In3GaTe2SeS in Cm / PET-OMat-S+D3(BJ) (machine-learned potential) / volume 30.8 Å³ per atom
SrNa2SbH in P4/mmm, no. 123 / r2SCAN / volume 23.9 Å³ per atom
Cu5Cr in Cmmm, no. 65 / HSEsol (remark: not the ground state) / volume 12.2 Å³ per atom
Bi2MgO4 in C2/m, no. 12 / r2SCAN / volume 15.0 Å³ per atom
AuSrSb in P-6m2, no. 187, -0.8% uniaxial strain along [11-20] / r2SCAN / volume 28.3 Å³ per atom [experiment: unstrained AuSrSb (P63/mmc): volume = 27.40 Å³/atom (diffraction)]
PtPdCs4H4 in Cmmm, no. 65 / PET-MAD-S 1.6 (machine-learned potential) / volume 26.2 Å³ per atom
InPdCu in C2/m, no. 12 / MACE-MPA-0 (machine-learned potential) / volume 16.2 Å³ per atom
CaPbTi2O6 in P4mm / OFR2 / volume 12.0 Å³ per atom
AlTa8 in I4/mmm, no. 139 / EAM (force field) / volume 18.1 Å³ per atom
In2BiAs in I-42d / LDA / volume 31.4 Å³ per atom
CdBeGe2As4 in I-4, no. 82 / HISS / volume 22.1 Å³ per atom
Pb4GeTe5 in I4/mmm, no. 139 / optB88-vdW / volume 35.1 Å³ per atom
FeSi2 in Fm-3m, +2.4% biaxial strain in the (001) plane / PET-OMat-S (machine-learned potential) / volume 13.4 Å³ per atom [experiment: unstrained FeSi2 (P4/mmm): volume = 12.88 Å³/atom (diffraction)]
RhMoZr2 in Fm-3m, no. 225 / LDA / volume 17.0 Å³ per atom
NiTaZrSi3 in Amm2, no. 38 / r²SCAN-L / volume 15.6 Å³ per atom
Bi3Al3KCs2H3 in R3, no. 146 / SevenNet-l3i5 (machine-learned potential) / volume 30.1 Å³ per atom